Calculated properties

MoPt2-type VPt₂ [No. 71] was studied in r²SCAN, where its enthalpy of formation equals -0.6 eV per atom. Experiment gives VPt2 (Immm) a formation enthalpy of -111.6 kJ/mol (direct synthesis calorimetry at 1473 K).
ZnTiF₆ [No. 225] was studied in r²SCAN, where its enthalpy of formation equals -3.3 eV per atom.
Within r²SCAN, FeAl₃Si₂ [No. 60] is found to have an enthalpy of formation of -0.1 eV per atom.
C15 HfZn₂ [No. 227] was studied in r²SCAN, where its enthalpy of formation equals -0.3 eV per atom.
Ga₂AlTe₃ [No. 12] was studied in r2SCAN+rVV10, where its enthalpy of formation equals -0.4 eV per atom.
LiPbF5 [C2/c] was studied in r²SCAN, where its enthalpy of formation equals -2.4 eV per atom.
Within r2SCAN+rVV10, RbHo2Cu3S5 [Cmcm] is found to have an enthalpy of formation of -1.5 eV per atom.
MnPd5 [P-62m] was studied in r²SCAN, where its enthalpy of formation equals -0.2 eV per atom.